Calculated properties

half-Heusler YNiSb
functional: DFT-r2SCAN
mean lattice thermal conductivity at 300 K: 8.966 W/(m K)
mean lattice thermal conductivity at 300 K with a single isotope of each element: 9.200 W/(m K)
measured: thermal conductivity 2.3 W/(m K) (300 K, lattice part)

zinc telluride
functional: DFT-r2SCAN
mean lattice thermal conductivity at 300 K: 20.47 W/(m K)
mean lattice thermal conductivity at 300 K with a single isotope of each element: 21.53 W/(m K)
measured: thermal conductivity 0.18 W/(cm K), or 18 W/(m K) (300 K, lattice part)

B4P3Sb (Amm2, no. 38)
functional: PET-MAD-S 1.6 (machine-learned potential)
mean lattice thermal conductivity at 300 K: 167.2 W/(m K)
mean lattice thermal conductivity at 300 K with a single isotope of each element: 189.8 W/(m K)

Mg2CdZnO4 (R-3m, no. 166), pressurized to 5 GPa
functional: DFT-r2SCAN
mean lattice thermal conductivity at 300 K: 10.39 W/(m K)
lattice thermal conductivity across the c axis at 300 K: 11.98 W/(m K)
lattice thermal conductivity along the c axis at 300 K: 7.205 W/(m K)
mean lattice thermal conductivity at 300 K with a single isotope of each element: 10.74 W/(m K)

B1 magnesium telluride
functional: DFT-r2SCAN
mean lattice thermal conductivity at 300 K: 4.943 W/(m K)
mean lattice thermal conductivity at 300 K with a single isotope of each element: 5.027 W/(m K)

Sn3SiGe4 (Amm2)
functional: PET-MAD-S 1.6 (machine-learned potential)
remark: metallic, and in good metals electrons carry most of the heat; the lattice part leaves out scattering by electrons, so may be too high
mean lattice thermal conductivity at 300 K: 18.36 W/(m K)
mean lattice thermal conductivity at 300 K with a single isotope of each element: 19.74 W/(m K)

ScInAl2N4 (R-3m), at 10 GPa
functional: DFT-r2SCAN
remark: doubtful: the k-mesh, or the interpolation on it, may be too coarse
mean lattice thermal conductivity at 300 K: 18.39 W/(m K)
lattice thermal conductivity along the c axis at 300 K: 13.66 W/(m K)
mean lattice thermal conductivity at 300 K with a single isotope of each element: 18.41 W/(m K)

Zn3S2Te (I-4m2, no. 119), [001] axis strained uniaxially by -1.5%
functional: PET-OMat-S (machine-learned potential)
mean lattice thermal conductivity at 300 K: 8.984 W/(m K)
lattice thermal conductivity across the c axis at 300 K: 10.28 W/(m K)
mean lattice thermal conductivity at 300 K with a single isotope of each element: 9.330 W/(m K)

SiGeO4 (I4_1md, no. 109)
functional: PET-OMat-S (machine-learned potential)
mean lattice thermal conductivity at 300 K: 23.76 W/(m K)
lattice thermal conductivity across the c axis at 300 K: 20.39 W/(m K)
lattice thermal conductivity along the c axis at 300 K: 30.49 W/(m K)
mean lattice thermal conductivity at 300 K with a single isotope of each element: 24.41 W/(m K)

spinel zinc gallium oxide (Fd-3m, no. 227)
functional: DFT-PBEsol
mean lattice thermal conductivity at 300 K: 23.05 W/(m K)
mean lattice thermal conductivity at 300 K with a single isotope of each element: 23.41 W/(m K)
measured: thermal conductivity 22.1 W/(m K) (spinel, single crystal, 298 K)

ScCu2GaO4 (P-3m1, no. 164)
functional: DFT-r2SCAN
remark: doubtful: two programs disagree under PBEsol
mean lattice thermal conductivity at 300 K: 16.96 W/(m K)
lattice thermal conductivity across the c axis at 300 K: 13.45 W/(m K)
mean lattice thermal conductivity at 300 K with a single isotope of each element: 17.22 W/(m K)

rock-salt zinc(II) oxide
functional: DFT-r2SCAN
remark: doubtful: two programs disagree under PBEsol
mean lattice thermal conductivity at 300 K: 10.76 W/(m K)
mean lattice thermal conductivity at 300 K with a single isotope of each element: 10.91 W/(m K)
measured: ZnO (wurtzite, P63mc): thermal conductivity 60 W/(m K) (300 K)

rock-salt aluminium nitride
functional: DFT-PBEsol
mean lattice thermal conductivity at 300 K: 76.35 W/(m K)
mean lattice thermal conductivity at 300 K with a single isotope of each element: 76.42 W/(m K)
measured: AlN (P63mc): thermal conductivity 285 W/(m K) (295 K)

GaAl2NP2 (Imm2, no. 44), pressurized to 3 GPa
functional: PET-OMAD-S+D3(BJ) (machine-learned potential)
mean lattice thermal conductivity at 300 K: 31.33 W/(m K)
mean lattice thermal conductivity at 300 K with a single isotope of each element: 31.95 W/(m K)

4H-SiC (P63mc), -1% biaxial strain in the (10-10) plane
functional: PET-MAD-S 1.6 (machine-learned potential)
mean lattice thermal conductivity at 300 K: 438.5 W/(m K)
lattice thermal conductivity across the c axis at 300 K: 469.1 W/(m K)
lattice thermal conductivity along the c axis at 300 K: 377.2 W/(m K)
mean lattice thermal conductivity at 300 K with a single isotope of each element: 484.8 W/(m K)
measured: SiC (4H, P63mc): thermal conductivity 4.8 W/(cm K) (single crystal, 5e+15 carriers per cm³, in the basal plane, 298 K, n-type, steady-state temperature difference); unstrained SiC (4H, P63mc): thermal conductivity 4.9 W/(cm K), or 490 W/(m K) (298 K, high purity), thermal conductivity 324 W/(m K) (single crystal, along c, 300 K, semi-insulating)

tetragonal lanthanum orthovanadate
functional: DFT-r2SCAN
mean lattice thermal conductivity at 300 K: 8.063 W/(m K)
lattice thermal conductivity across the c axis at 300 K: 7.133 W/(m K)
lattice thermal conductivity along the c axis at 300 K: 9.924 W/(m K)
mean lattice thermal conductivity at 300 K with a single isotope of each element: 8.070 W/(m K)